In the lab, RuO2 (P42/mnm) shows a Debye temperature of 587 K (single crystal, calorimetric, T^3 term of specific heat). We ran SevenNet-l3i5 (machine-learned potential) on pyrite-type ruthenium(IV) oxide and found that its longitudinal sound speed in the polycrystalline material is 7.439 km/s, its isotropic aggregate V$_{S}$ is 3.511 km/s and its θ$_{D}$ from elastic constants is 549.8 K.

When TiAsCl (P3m1) (+0.5% biaxial strain in the (0001) plane) is calculated with TASK, the computed minimum direct band gap is 1.278 eV.

We ran MACE-MPA-0 (machine-learned potential) on NaGa$_{2}$ (No. 139) (remark: doubtful: it relaxed to a cell whose proportions differ from the given one's by over 8%) and found that its lowest optical phonon frequency at Γ (imaginary shown as negative) is 82.42 1/cm.

We ran DFT-LDA on Mo2S3Se (P-6m2) (remark: doubtful: it includes the strain energy of another functional's geometry) and found that its energy relative to the P3m1 ordering is 2.264 meV per atom.